[r²SCAN] YMnRh2 (Fm-3m) (remark: metallic, and in good metals electrons carry most of the heat): bulk over shear modulus = 2.51, longitudinal sound speed = 4.90 km/s, transverse sound speed = 2.50 km/s, mean sound speed = 2.80 km/s, Debye temperature = 325 K, minimum lattice thermal conductivity = 0.84 W/(m K)
[r2SCAN+rVV10 shifted to the HSE06 gap] Cs3TbBi2Te6 (C2/m): refractive index at long wavelengths = 2.96, electronic permittivity = 8.79, refractive index at 589 nm = 3.67, birefringence at long wavelengths = 0.292, birefringence at 589 nm = 0.719, onset of direct absorption at 1 per μm = 2.45 eV
[r²SCAN] Ca2LaSc (P4mm): field gradient Vzz (La) = -2.94 ×10²¹ V/m², field gradient's asymmetry (La) = 0.00, quadrupole coupling size (La) = 14.6 MHz, highest NQR line (La) = 3.14 MHz, field gradient Vzz (Sc) = 2.87 ×10²¹ V/m², field gradient's asymmetry (Sc) = 0.00
[r2SCAN+rVV10] CsTl3U2Te6 (C2/m): energy above hull = 57 meV/atom, cohesive energy = 3.68 eV/atom, density = 7.23 g/cm³, formation energy with spin-orbit coupling = -0.747 eV/atom
[r2SCAN+U] RaCeCl4 (C2/c): net moment = 0.00 μB per atom
[r²SCAN] Ba3Mg3Zn8 (Immm): resistivity times mean free path along worst axis = 35.7 ×10⁻¹⁶ Ω m²
[r²SCAN] Mg2Ni2Al (C2/c): colour CIELAB (L*) = 81, colour CIELAB (a*) = 0.00, colour CIELAB (b*) = 3, colour CIELAB (C*) = 3
[r²SCAN] Y4PdAg2Al (R-3m): volume = 23.2 Å³ per atom
[r²SCAN] Ta2Mn (Cmcm): mean Bader basin volume (Ta) = 16.0 Å³, mean Bader basin volume (Mn) = 14.4 Å³
[r²SCAN] VPd5Zn (P4/mmm): nearest neighbours (Pd–Zn) = 2.53 Å, nearest neighbours (Pd–Pd) = 2.71 Å, nearest neighbours (V–Pd) = 2.71 Å
[r²SCAN] Cu6GaSn (Pmm2): plasma frequency = 7.73 eV, rms Fermi velocity = 10.3 ×10⁵ m/s, resistivity times mean free path = 8.75 ×10⁻¹⁶ Ω m², lowest plasma frequency = 7.35 eV, highest plasma frequency = 8.29 eV, resistivity times mean free path along best axis = 7.90 ×10⁻¹⁶ Ω m²
[r²SCAN] Na2ZnP2O7 (P4_2/mnm): electrons per atom (filled shells, Zn 3d) = 9.9, band centre from the valence band top (filled shells, Zn 3d) = -3.86 eV, electrons per atom (filled shells, P 3p) = 1.1, band centre from the valence band top (filled shells, P 3p) = -5.25 eV, electrons per atom (filled shells, O 2p) = 5.1, band centre from the valence band top (filled shells, O 2p) = -2.95 eV
[r²SCAN] MnNiRuSi (F-43m): bulk modulus = 220 GPa
[r²SCAN] CaRuRhB2 (I-4m2): unscreened plasma energy of free electrons = 4.11 eV, least unscreened plasma energy over polarisations = 2.79 eV, lowest plasmon = 14.48 eV, sunlight absorbed by an opaque piece = 61 %, daylight through a 10 nm film = 35 %, width of hyperbolic range = 0.00 eV
[r²SCAN] HoIn (Pm-3m): volume = 25.8 Å³ per atom [expt.: volume = 26.88 Å³/atom (diffraction)]
[r2SCAN shifted to the HSE06 gap] BaSnPoO6 (P312): refractive index at long wavelengths = 1.90, electronic permittivity = 3.63, refractive index at 589 nm = 1.96, birefringence at long wavelengths = 0.052, birefringence at 589 nm = 0.061, Abbe number = 19